Calculated properties

r²SCAN predicts that LiO4RbZn3 (Cm, monoclinic) has a magnetic moment of 0.00 μB per atom.
HSE06 gives B2BaO6Sn (R-3, rhombohedral) a formation energy of -2.48 eV per atom.
r²SCAN predicts that BaBi2Pd4(100) surface (I4/mcm, tetragonal) has a surface formation energy of 0.66 J m⁻².
r²SCAN predicts that Ni2TiAl (Fm-3m) has a formation energy of -0.64 eV per atom.
r²SCAN gives Fe3Co5 (P4/mmm) a magnetic moment of 2.27 μB per atom.
r²SCAN predicts that Ge7InZr4 (I-4m2, tetragonal) has a formation energy of -0.59 eV per atom.
r2SCAN+U gives NbO8V3 (Amm2, orthorhombic) a G-modulus of 98 GPa and an E-modulus of 253 GPa.
OFR2 gives Cu5MnPd2 (Pbam, orthorhombic) a V/N of 12.5 Å³ per atom.
PBE0 gives HfO4Sr2 (P42/ncm, tetragonal) (remark: without LO-TO splitting) a top zone-centre optical mode of 820 cm^-1.
r²SCAN gives AgCu2PS4 (I-42m, tetragonal) a G-modulus of 26 GPa and an E-modulus of 69 GPa.
r²SCAN gives BeHg2Te3(100) surface (Imm2, orthorhombic) a surface formation energy of 0.17 J m⁻².
r²SCAN predicts that Hf2CuGe2 (C2/m) has a formation energy of -0.59 eV per atom.
HSE06 predicts that AlBCu2S4 (I-4, tetragonal) has a computed minimum direct band gap of 3.02 eV, a mass density of 3.72 g/cm³ and a ΔE vs. competing phases of 12 meV per atom.
AMSET without the carriers' screening of phonons (r2SCAN's bands fitted to HSE06's, with spin-orbit coupling) gives BaSSe2 (P-421m, tetragonal) an n-type carrier mobility at 600 K computed with AMSET of 10 cm2/V·s, an AMSET power factor at 600 K and optimal electron doping of 4.2 μW/(cm K²), an n-type Seebeck coefficient S (10¹⁹ cm⁻³, 600 K, AMSET) of -359 μV K⁻¹, a peak dimensionless figure of merit for electron carriers at 600 K with an assumed phonon thermal conductivity κ_ph of 0.21, an electron drift mobility along the second-best axis at T = 600 K from AMSET of 11 cm2/V·s and an inverse electron lifetime due to polar phonons in the impurity-free crystal at 600 K of 303.3 per ps.
r2SCAN+rVV10 gives InSTe (P21, monoclinic) a formation energy of -0.43 eV per atom.
r2SCAN+D4 gives GeS4Sb4 (P-3m1, trigonal) a formation energy of -0.15 eV per atom.
the Bethe-Salpeter equation for an X-ray absorption spectrum (on r2SCAN's bands) predicts that CsO4PZn (Pnma, orthorhombic) has a BSE-calculated cross-section σ at the first peak of the phosphorus K-edge NEXAFS spectrum of 0.59 Mb.
PBE0 gives SrSiO3 (P-1) a static k value of 8.2. Experiment gives SrSiO3 (C2/c) a static permittivity of 7 (approximate value).
r²SCAN gives Y3Pd5 (Cmcm) an intrinsic resistivity at 300 K of 21.5 μΩ·cm.
r²SCAN predicts that epsilon-NTa (P-62m, hexagonal) has a fraction of the positive contribution to thermal expansion canceled by modes with negative Grüneisen parameters at 300 K (r2SCAN) of 0.00 % and a fully quasi-harmonic mean linear thermal expansivity at T = 300 K computed with r2SCAN of 4.2 10⁻⁶/K. Experiment gives it a linear thermal expansion coefficient of 3.2 10⁻⁶/K (ε, hexagonal).
r²SCAN predicts that NaTi2O4 (Pnma) has a formation energy of -3.03 eV per atom.
Boltzmann equation in r2SCAN+rVV10 gives CdCsSe3Y (Cmcm, orthorhombic) (temperature: 600) an isotropic average of the lattice thermal conductivity tensor at 600 K (Boltzmann transport, r2SCAN meta-GGA) of 0.69 W/(m·K), a minimum principal component of κ_ph(600 K) from the BTE at the r²SCAN level of 0.34 W/(m·K), a ratio of κ_L in the most conductive direction to that in the least conductive at 600 K (Boltzmann transport, r²SCAN) of 2.87 and a mean ratio of phonon line width to phonon frequency at 600 K (DFT-BTE, r2SCAN) of 4.83 %.
revTPSS gives MoTa2 (I4/mmm, tetragonal) a magnetic moment of 0.00 μB per atom.
strained cells' stresses (r2SCAN) predicts that GeMgNa2O4 (Pc, monoclinic) has a longitudinal modulus used as AMSET input of 118 GPa.
r2SCAN+rVV10 predicts that MnNi2Te3 (P63/mmc, hexagonal) has a mass density of 7.59 g/cm³, a ΔE vs. competing phases of 66 meV per atom, a cohesive energy of the solid of 3.73 eV per atom and a DOS(E_F) of 0.43 per eV per atom.
r²SCAN gives Sr4PdCu3 (P-6m2) a minimum eigenvalue of the electron-phonon resistivity tensor ρ_e-ph at 300 K of 13.43 μΩ·cm, an electrical resistivity anisotropy ratio (max/min) of 1.06, a Ziman resistivity ρ_e-ph at T = 77 K (r²SCAN) of 2.72 μΩ·cm, a phonon-limited temperature coefficient of resistivity α (r2SCAN, 300 K) of 0.347 % per K, an electron transport lifetime τ_tr at 300 K (Drude model, r2SCAN) of 26.5 fs and a ħω_p (r²SCAN) of 3.68 eV.
r2SCANh predicts that Bi2O11Te4 (P21/c, monoclinic) has a formation energy of -1.14 eV per atom.
r²SCAN predicts that Hf2LiN3 (Cmcm, orthorhombic) has a magnetic moment of 0.00 μB per atom.
r²SCAN predicts that Ag3Ba2In2 (Cmcm, orthorhombic) has a magnetic moment of 0.00 μB per atom.
r2SCAN+D3 predicts that Rb2Te2 (P-62m, hexagonal) has a mass density of 3.78 g/cm³ and a ΔE vs. competing phases of 25 meV per atom.
PBEsol+DMFT at 600 K with U = 4 eV and no U on the anions predicts that spinel Fe2O4Zn (u: 4.0, double counting: following, bands: pbesol, kelvin: 600, wavelength: 633) has a paramagnetic gap from the DMFT optics calculation of 1.8 eV, a reflectance at a wavelength of 633 nm from dynamical mean-field theory of 17 %, a DMFT absorption coefficient at 633 nm of 1.9 per μm, an E(α = 5 μm⁻¹) in DMFT (insulator) of 2.2 eV and a solar-weighted absorptance of the 200-nm-thick insulator film from dynamical mean-field theory of 30 %. In experiments on Fe2O4Zn (Fd-3m), the optical gap is 1.92 eV.
HSE06 predicts that thorianite (O2Th) has a V/N of 14.5 Å³ per atom. Experiment gives it a volume of 14.63 Å³/atom (diffraction).